Computed values

Formula  Symmetry  System  measured  Theory  Theoretical lowest direct band-gap energy E_dir [eV]
GeTiO3  Amm2  -  -  HSE03  3.228
Bi2 S1 Te2  R-3m, no. 166  +1.6% biaxial strain in the (0001) plane, other dimensions held  unstrained Bi2 S1 Te2 (R-3m): band gap = 0.22 eV (polycrystal, from the Seebeck coefficient against temperature)  DFT (r2SCAN)  0.277